Simulation summary

Within DFT (r2SCAN), Mo19Si5B16 (space group P-4m2) is found to have a bulk modulus of 296 GPa.

Within DFT (r2SCAN), Ca5 In2 Te6 (space group R-3m) is found to have a bulk modulus of 36 GPa.

Within r²SCAN+rVV10, alpha-SnSe (space group Pnma) is found to have a bulk modulus of 30 GPa. Experimentally, it has a bulk modulus of 31 GPa (isothermal).

Within r²SCAN+rVV10, Ge6 Sc3 Te1 Zr4 (space group Pmmn) is found to have a bulk modulus of 93 GPa.

Rh4Ti3Te4 (space group I-42m) was studied in r²SCAN+rVV10, where its bulk modulus equals 131 GPa.

Ba4 S7 W3 (space group Fm-3m) was studied in DFT (r2SCAN), where its bulk modulus equals 51 GPa.

Cs1 Pt2 Te3 (space group R-3m) was studied in r²SCAN+rVV10, where its bulk modulus equals 27 GPa.

Within DFT (r2SCAN), Ge4 Ru2 Sm3 (space group C2/m) is found to have a bulk modulus of 104 GPa.

Ag2 Al5 Ti1 (space group P4/nmm) was studied in DFT (r2SCAN), where its bulk modulus equals 112 GPa.

Within r²SCAN+rVV10, Ba1 La2 O4 (space group R-3m) is found to have a bulk modulus of 109 GPa.

O2 W1 (space group Pna2<sub>1</sub>) was studied in r²SCAN+U, where its bulk modulus equals 250 GPa.

Gd2 Ge1 O5 (space group P2<sub>1</sub>/c) was studied in DFT (r2SCAN), where its bulk modulus equals 114 GPa.

Within DFT (r2SCAN), La1 O6 Sr1 Ta1 Zn1 (space group P2<sub>1</sub>) is found to have a bulk modulus of 155 GPa.

Lu1 N4 Zr3 (space group Pm-3m) was studied in DFT (r2SCAN), where its bulk modulus equals 246 GPa.

Within DFT (r2SCAN), N32 Sc1 Zr23 (space group Pm) is found to have a bulk modulus of 204 GPa.

Within DFT (r2SCAN), TaO(AsO4) (space group Cmc21) is found to have a bulk modulus of 62 GPa.